First-principles data

We ran DFT-r2SCAN on CoSc4 (I4/m, no. 87) and found that its average volume per atom is 21.0 Å³/atom.
We ran DFT-PBEsol on TaN (tantalum nitride) (I4_1md, no. 109) and found that its average volume per atom is 10.6 Å³/atom. In the lab, TaN (P6/mmm) shows a volume of 11.31 Å³/atom (diffraction).
We ran DFT-PBEsol on PdZr2Ge2 (P4/mbm, no. 127) and found that its average volume per atom is 17.5 Å³/atom.
When Ga4CuIr2Sr (R-3m, no. 166) is calculated with DFT-r2SCAN, the average volume per atom is 17.9 Å³/atom.